First-principles data

SrCdYTaO6 [F-43m] | vdW-DF-cx | average volume per atom 14 Å³/atom
ScAgHfSe4 [No. 74] | DFT (PBEsol) | average volume per atom 24 Å³/atom
Cs2RbBiF6 [No. 225] | PET-MAD-S 1.6 (machine-learned potential) | average volume per atom 24 Å³/atom [observed: volume = 22.96 Å³/atom (diffraction)]
LaYGeN2O2 [No. 156] | HSE06 hybrid DFT | average volume per atom 17 Å³/atom
Sc3CuO [Cmcm], -1% uniaxial strain along [100] | r2SCAN meta-GGA | average volume per atom 16 Å³/atom
In2B2PAs3 [No. 8], (010) plane strained biaxially by +1.5% | GAM | average volume per atom 21 Å³/atom
GeSnO4 [No. 5] | PET-MAD-S 1.6 (machine-learned potential) | average volume per atom 19 Å³/atom
Ir4Pt6Ni2CuAu3 [P1], at 1.5 GPa | DFT (PBEsol) | average volume per atom 14 Å³/atom
Co3Ni [No. 166], (0001) plane strained biaxially by +1.5% | AM05 | average volume per atom 11 Å³/atom
Nb2Ru2GeSi [No. 26] | r2SCAN meta-GGA | average volume per atom 15 Å³/atom
Hf2ZrVO8 [No. 111] | r2SCAN meta-GGA | average volume per atom 11 Å³/atom
C18H10Cl2 [No. 2], under 1 GPa | HSE06+D3 | average volume per atom 10 Å³/atom [observed: C18H10Cl2 (P-1) at ambient pressure: volume = 10.80 Å³/atom (293 K, diffraction)]
Ru9Ni [P-6m2] | BEEF-vdW | average volume per atom 14 Å³/atom
VAu4 [No. 12], (001) plane strained biaxially by -2.4% | PET-OMat-S (machine-learned potential) | average volume per atom 17 Å³/atom
Ge3Bi2Te6 [R3m], +0.75% uniaxial strain along [11-20] | rVV10 | average volume per atom 32 Å³/atom [observed: unstrained Ge3Bi2Te6 (R3m): volume = 28.37 Å³/atom (diffraction)]
Pd5Ag2Bi [No. 139] | PET-MAD-S 1.6 (machine-learned potential) | average volume per atom 17 Å³/atom
TiZnMg2 [No. 123] | optB86b-vdW | average volume per atom 18 Å³/atom
KAgHgS2 [No. 12], (010) plane strained biaxially by +1.5% | SevenNet-l3i5 (machine-learned potential) | average volume per atom 29 Å³/atom
Ti3V3MoNi [No. 148] | r2SCAN meta-GGA | average volume per atom 14 Å³/atom
CsEuTe2 [P63/mmc], +2.4% uniaxial strain along [0001] | PET-OMat-S (machine-learned potential) | average volume per atom 43 Å³/atom
ZrTaNb6 [No. 38] | optB86b-vdW | average volume per atom 18 Å³/atom
IrPdGe [No. 129] | DFT (PBEsol) | average volume per atom 15 Å³/atom
2H-YCuO2 [P63/mmc], -4.5% biaxial strain in the (0001) plane | r2SCAN meta-GGA | average volume per atom 14 Å³/atom
Ca2CrP3 [No. 2], (001) plane strained biaxially by -1% | DFT (PBEsol) | average volume per atom 19 Å³/atom